{"formula": "orthorhombic GeSi₂", "sg": "Imm2", "xc": "LDA", "volume [Å³/atom]": 20}
{"formula": "10H-SiC", "sg": "P3m1", "case": "+2.4% biaxial strain in the (0001) plane", "xc": "SevenNet-l3i5 (machine-learned potential)", "volume [Å³/atom]": 11, "experimental value": "unstrained SiC (P3m1): volume = 10.34 Å³/atom (diffraction)"}
{"formula": "rhombohedral MgPbO₃", "sg": "R3c", "case": "P = 5 GPa", "xc": "PET-MAD-S 1.6 (machine-learned potential)", "volume [Å³/atom]": 12}
{"formula": "orthorhombic InCuO", "sg": "Cmme", "case": "P = 2.5 GPa", "xc": "PBEsol", "volume [Å³/atom]": 16}
{"formula": "orthorhombic CdHgTe₂", "sg": "Pmn2₁", "xc": "Stillinger-Weber (force field)", "volume [Å³/atom]": 34}
{"formula": "rhombohedral Fe₃Co₂O₅", "sg": "R3̄m", "case": "-1% uniaxial strain parallel to [0001]", "xc": "PET-OMat-S (machine-learned potential)", "remark": "doubtful: it relaxed to a cell whose proportions differ from the given one's by over 8%", "volume [Å³/atom]": 10}
{"formula": "tetragonal LiBeP", "sg": "P4/nmm", "case": "biaxial ε∥ = +0.5%, (001) plane", "xc": "PBEsol", "volume [Å³/atom]": 13, "experimental value": "unstrained LiBeP (P4/nmm): volume = 13.15 Å³/atom (diffraction)"}
{"formula": "orthorhombic barium chloride", "sg": "Pnma", "case": "biaxial ε∥ = -0.75%, (100) plane", "xc": "MACE-MPA-0 (machine-learned potential)", "volume [Å³/atom]": 31, "experimental value": "unstrained BaCl2 (Pnma): volume = 29.24 Å³/atom (diffraction)"}
{"formula": "tetragonal Ba₂SnRuO₆", "sg": "P4/mmm", "xc": "PBE", "volume [Å³/atom]": 14}
{"formula": "rhombohedral Li₂ScTaIr₄", "sg": "R3̄m", "xc": "MACE-MPA-0 (machine-learned potential)", "volume [Å³/atom]": 15}
{"formula": "monoclinic As₂P₅Br₃", "sg": "Cm", "xc": "PBE+D3(BJ)", "volume [Å³/atom]": 22}
{"formula": "monoclinic TaNSe", "sg": "C2/m", "xc": "PBEsol", "volume [Å³/atom]": 19}
{"formula": "orthorhombic TaWC₂", "sg": "Pmm2", "xc": "PBE", "volume [Å³/atom]": 11}
{"formula": "monoclinic Na₄B₂O₅", "sg": "C2/c", "case": "biaxial ε∥ = -1%, (100) plane", "xc": "PBE", "volume [Å³/atom]": 12, "experimental value": "unstrained Na4B2O5 (C2/c): volume = 11.42 Å³/atom (diffraction)"}
{"formula": "HgZnS2", "sg": "R3m", "xc": "Stillinger-Weber (force field)", "volume [Å³/atom]": 22}
{"formula": "orthorhombic Ga₃AlN₂P₂", "sg": "Cmm2", "xc": "PBEsol+D3(BJ)", "volume [Å³/atom]": 15}